Calculated properties

Calculations on InAlP2 (space group P-4m2) (+0.8% uniaxial strain parallel to [110]) with PBEsol yield a lattice constant a of 4.019 Å, a lattice constant c of 5.649 Å, a density of 3.709 g/cm³, a mean distance to the nearest neighbour of 2.422 Å, a shortest distance from P to its first shell of neighbours of 2.386 Å and a longest distance from P to its first shell of neighbours of 2.530 Å.
With PBEsol, we obtain for rock-salt scandium monoselenide (space group Fm-3m) a lattice constant a of 5.401 Å, a density of 5.225 g/cm³, a mean distance to the nearest neighbour of 2.700 Å and a mean distance from Sc to its 6 nearest neighbours of 2.700 Å. Experimentally, it has a = 5.398 Å (NaCl type, 298 K).
Calculations on δ-Al3Ni2 (space group P-3m1) (at 4 GPa) with PBEsol yield a lattice constant a of 3.962 Å, a lattice constant c of 4.832 Å, a density of 5.015 g/cm³, a mean distance to the nearest neighbour of 2.400 Å, a shortest distance from Ni to its first shell of neighbours of 2.393 Å and a longest distance from Ni to its first shell of neighbours of 2.687 Å. As measured, Al3Ni2 (P-3m1) at ambient pressure has a = 4.036, c = 4.9 Å and a density of 4.9 g/cm³.
With r2SCAN, we obtain for SiGe (space group P-6m2) (+3.6% (0001) biaxial strain) a lattice constant a of 4.046 Å, a lattice constant c of 6.401 Å, a density of 3.686 g/cm³, a mean distance to the nearest neighbour of 2.417 Å, a shortest distance from Ge to its first shell of neighbours of 2.461 Å and a longest distance from Ge to its first shell of neighbours of 2.481 Å.